DFT results

Within AM05, the (0001) surface of dhcp Co [P63/mmc] (4.0 Å film) is found to have a work function of 4.8 eV. In experiments on Co (hcp, P63/mmc), the work function is 5.1 eV ((0001) face, 300 K, photoemission).
Within rev-vdW-DF2, the (110) facet of SnSiC$_{2}$ [I-42d] (5.0 Å film) is found to have a work function of 5.1 eV.